According to DFT (PBE), Pb2Pd (I4/mcm) has a mean atomic volume of 24.4 Å3/atom. When Pb2Pd (I4/mcm) is measured, the volume is 22.95 Å³/atom (diffraction).

At the DFT (PBEsol) level, Co7Ir3 (P3m1) (at 10 GPa) (remark: doubtful: the cell isn't fully relaxed) shows a mean atomic volume of 11.4 Å3/atom.

At the SevenNet-0 (machine-learned potential) level, TiNbCo6 (P4/mmm) (-1% uniaxial strain along [001]) shows a mean atomic volume of 11.8 Å3/atom.

According to DFT (r2SCAN), Ga2Al2SnO8 (C2/m) (+1% biaxial strain in the (100) plane) has a mean atomic volume of 11.2 Å3/atom.

According to GFN1-xTB (tight binding), C6Si5Sn (P3m1) has a mean atomic volume of 11.6 Å3/atom.

According to PBE+D3(BJ), AlInSe2Te (Cm) ([100] axis strained uniaxially by +1.5%) has a mean atomic volume of 25.7 Å3/atom.

According to DFT (PBEsol), AgCrSeTe (R3m) (at 2 GPa) has a mean atomic volume of 25.1 Å3/atom.

At the PET-OMat-S (machine-learned potential) level, FeNi3 (R-3m) (ε_biax = -0.5% in the (11-20) plane) shows a mean atomic volume of 10.9 Å3/atom. Experimentally, unstrained FeNi3 (Pm-3m) has a volume of 11.14 Å³/atom (diffraction).

According to SevenNet-0 (machine-learned potential), F6NbZr (Fm-3m) has a mean atomic volume of 19.2 Å3/atom.

According to PBE+D3(BJ), MoReS3Se (P3m1) has a mean atomic volume of 17.9 Å3/atom.

According to PET-OMat-S+D3(BJ) (machine-learned potential), cubic F6MnRb2 (ε_biax = -1.6% in the (111) plane) has a mean atomic volume of 17.2 Å3/atom. Experiment gives unstrained F6MnRb2 (Fm-3m) a volume of 16.64 Å³/atom (diffraction).

At the DFT (r2SCAN) level, O6Pb2TiZr (Pmm2) (at 15 GPa) shows a mean atomic volume of 12.5 Å3/atom.

According to PBE+U, Cd3CrO6Rh (R-3c) has a mean atomic volume of 13.6 Å3/atom.

At the DFT (PBE) level, AlN2Sc (Cm) ([001] axis strained uniaxially by +3%) shows a mean atomic volume of 12.5 Å3/atom.

At the CHGNet 0.3.0 (machine-learned potential) level, Al3As3InN (Cm) (ε_biax = +2% in the (001) plane) shows a mean atomic volume of 21.4 Å3/atom.

At the revPBE level, O4TiW (Cmmm) (ε_biax = +1.5% in the (001) plane) shows a mean atomic volume of 11.4 Å3/atom.

At the WC level, Nb3Mo2CN4 (Amm2) (-1.5% biaxial strain in the (001) plane) shows a mean atomic volume of 10.3 Å3/atom.

At the DFT (PBEsol) level, Si6Ge5Sn (P3m1) (+2% uniaxial strain along [0001]) shows a mean atomic volume of 22.5 Å3/atom.

At the DFT (PBEsol) level, Ag2CO3 (C2/m) shows a mean atomic volume of 12.6 Å3/atom. Experimentally, Ag2CO3 (P21/m) has a volume of 12.57 Å³/atom (diffraction).

At the rev-vdW-DF2 level, C3GeSn4 (R3m) (ε_biax = +1.6% in the (0001) plane) shows a mean atomic volume of 19.4 Å3/atom.

According to MACE-MPA-0 (machine-learned potential), BiInO2Se (P2/m) (at 10 GPa) has a mean atomic volume of 17.8 Å3/atom.

According to MACE-MPA-0+D3(BJ) (machine-learned potential), CGe (P6_3/mmc) (at 1.5 GPa) has a mean atomic volume of 14.8 Å3/atom.

According to DFT (r2SCAN), HgPb2SeTe2 (I4mm) has a mean atomic volume of 31.5 Å3/atom.

According to vdW-DF-cx, Bi4GeTe7 (P-3m1) has a mean atomic volume of 33.3 Å3/atom.